Computed values

At the PBE level, Al2GaAs3 (Imm2) shows a volume per atom of 24 A^3/atom.
According to PET-OMat-S+D3(BJ) (machine-learned potential), CdI2-type tin diselenide has a volume per atom of 26 A^3/atom. In experiments on SnSe2 (P-3m1), the volume is 25.74 Å³/atom (diffraction).
According to PBEsol, monoclinic niobium ditelluride has a volume per atom of 25 A^3/atom. Experiment gives it a volume of 26.20 Å³/atom (diffraction).
According to PBEsol, monoclinic CuCo (P2/m) has a volume per atom of 11 A^3/atom.